Ag2SnCl6 in R-3
functional: HSE06
calculated smallest direct gap: 3.344 eV

triclinic In$_{4}$AlGaP$_{4}$Sb$_{2}$ in No. 1, in the In$_{4}$AlGaAs$_{4}$Sb$_{2}$ lattice
functional: HSE06
calculated smallest direct gap: 0.446 eV

scheelite calcium wolframate, sheared by +1.5% between the [001] and [110] axes
functional: DD-r2SCANH
calculated smallest direct gap: 7.024 eV

trigonal Ga$_{2}$PAs in No. 156, sheared by +3.38% between the [11-20] and [1-100] axes
functional: vdW-DF-C09
calculated smallest direct gap: 0.671 eV
lab value: GaP0.5As0.5 (alloy, F-43m): smallest direct gap 2.04 eV (polycrystal, 1e+17 carriers per cm³, 300 K, electroreflectance)

cubic CaPbF$_{6}$ (calcium hexafluoroplumbate(IV)) in No. 225, under an applied pressure of 4 GPa
functional: HSE06
calculated smallest direct gap: 6.350 eV

2H-ScCuO2 in P63/mmc, -1% uniaxial strain along [0001]
functional: GLLB-SC
calculated smallest direct gap: 4.911 eV
lab value: unstrained ScCuO2 (3-layer polytype, R-3m): optical gap 3.88 eV (powder, UV-vis absorption spectra)

rhombohedral Al$_{4}$P$_{3}$As in No. 160, -0.5% (0001) biaxial strain
functional: PBEsol
calculated smallest direct gap: 2.099 eV

tetragonal GaN (gallium mononitride) in No. 136
functional: r2SCANh
calculated smallest direct gap: 3.027 eV
lab value: GaN (2H, P63mc): band gap 3.4 eV

rhombohedral InGa$_{6}$P$_{7}$ in No. 160
functional: r2SCAN
calculated smallest direct gap: 1.541 eV

monoclinic Na$_{2}$Ge$_{2}$O$_{5}$ (sodium digermanate) in No. 12
functional: BEEF-vdW
calculated smallest direct gap: 2.305 eV

tetragonal BeZn$_{3}$O$_{4}$ in No. 115
functional: HSE06
calculated smallest direct gap: 3.048 eV

monoclinic SnSi$_{3}$Ge$_{6}$ in No. 8, sheared by +3.38% between the [010] and [100] axes
functional: PBEsol
remark: doubtful: the gap is so narrow that the bands may be crossed or inverted
calculated smallest direct gap: 0.377 eV